Simulation summary

| formula | space group | case | theory | remark | result | observed |
|---|---|---|---|---|---|---|
| CuPt-ordered InAlP2 | R3m | (11-20) surface, 4.0 Å film | DFT (PBE) | - | electron affinity 3.87 eV | - |
| MnSc2Se4 | I4_1/amd | antimony atom occupying a manganese lattice site, 1 in every 4 substituted | DFT (PBE) | - | lattice constant a 7.983 Å; lattice constant c 11.15 Å; mean distance from the doped site to its 4 nearest neighbours 2.737 Å; change in volume per atom 2.604 % | - |
| dilithium cuprate | Immm | - | DFT (PBE) | doubtful: it includes the strain energy of another functional's geometry | energy of formation -1.36 eV/atom | formation enthalpy -780.6 kJ/mol (powder, 298 K, HCl solution calorimetry at room temperature) |
| potassium tantalum oxide | Pm-3m | barium atom occupying a potassium lattice site, 25% Ba substitution | DFT (PBE) | doubtful | net spin moment of the cell 0.250 μB; largest spin moment on one atom 0.047 μB | - |
| L12 Zn3Ti | - | (111) facet, 6.7 Å slab | optB86b-vdW | - | density of states within about 0.2 eV of the Fermi level 0.913 states/eV per atom | - |
| B2NP | R3m | (11-20) facet, 7.2 Å slab | DFT (PBEsol) | - | electron affinity 4.93 eV | - |
| HfSSe | P-3m1 | - | r2SCAN+D3(BJ) | - | lattice constant a 3.682 Å; lattice constant c 12.07 Å | a = 3.694 Å (CdI2 type) |
| Pt2TiS2Se4 | Cm | 2D sheet, N = 2 layers | DFT (PBE) | - | calculated smallest direct gap 0.435 eV | - |
| Y2Hf2O7 | C2/m | (010) surface, 14.1 Å film | DFT (PBEsol) | - | electron affinity 2.07 eV | - |
| TiZrHf2O8 | I-4 | silicon atom occupying a zirconium lattice site, 1 in every 4 substituted | DFT (PBEsol) | - | calculated widest gap near the Fermi level 3.320 eV; calculated gap between filled and empty levels 3.320 eV | - |
| BiNb2TaO10 | Amm2 | hafnium atom occupying a niobium lattice site (site 1 of 2), 1 in every 4 substituted | DFT (PBEsol) | - | calculated widest gap near the Fermi level 1.091 eV; calculated gap between filled and empty levels 0.083 eV | - |
| TaScGe4 | F222 | (110) facet, 8.8 Å slab | r2SCAN meta-GGA | doubtful: it includes the strain energy of another functional's geometry | surface energy 1.37 J/m2 | - |
| TiLa2MgO6 | P2_1/c | - | DFT (PBEsol) | - | lattice constant a 5.524 Å; lattice constant b 5.574 Å; lattice constant c 9.567 Å; density 6.151 g/cm³; mean distance to the nearest neighbour 2.052 Å; β of the conventional cell 125.2 ° | a = 5.564 Å (powder XRD, on the paper's own axes) |
| SrCO3 | Pnma | (110) surface, 8.4 Å film | DFT (PBE) | - | electron affinity 2.19 eV | - |
| GaIn4Sb5 | Imm2 | (100) facet, 9.1 Å slab | DFT (PBEsol) | - | ionization energy 4.58 eV | - |
| ZrHfN2 | P-6m2 | phosphorus atom occupying a nitrogen lattice site (site 2 of 4), 12.5% P substitution | r2SCAN meta-GGA | - | density of states within about 0.4 eV of the Fermi level 0.248 states/eV per atom | - |